Simulation summary

trigonal Nb2Si in P-3m1, No. 164; DFT (r2SCAN); DOS within ~0.2 eV of E_F 0.465 states/eV per atom; Fermi-surface average of v_F 6.095 10⁵ m/s
trigonal MgZn2O3 in P3m1, No. 156, -4.5% (10-10) biaxial strain; HSE06@PBE; calculated lowest direct bandgap 2.843 eV; vs experiment: MgZn2O3 (alloy, P63mc): band gap 3.99 eV (film, optical transmission)
trigonal Pt4TeS3Se4 in P3m1, No. 156; DFT (PBEsol); formation enthalpy -0.4 eV/atom
tetragonal NaAlTe2 in I4/mcm, No. 140, +4.5% uniaxial strain parallel to [100]; SCAN; cell volume per atom 29 Å3/atom
InTe, 2D form; DFT (PBE); mean nearest-neighbour distance 2.859 Å; distance between the outermost atomic planes 3.753 Å; a 4.388 Å; unit-cell parameter b 11.49 Å; average Te-site bond length (3 nearest neighbors) 2.904 Å
Ruddlesden-Popper Ba2SnO4 in I4/mmm, No. 139, -2.4% (001) biaxial strain; CHGNet 0.3.0+D3(BJ) (machine-learned potential); cell volume per atom 16 Å3/atom; vs experiment: unstrained Ba2SnO4 (I4/mmm): volume 16.17 Å³/atom (diffraction)
trigonal Cd2SeTe in P3m1, No. 156, +1.5% (0001) biaxial strain; PBE+D3; wavenumber of the lowest-lying optical phonon at the Brillouin zone centre (negative if imaginary) 27.26 cm^-1
Cd2SnGeO6 in R3; DFT (PBE); calculated band gap 1.1 eV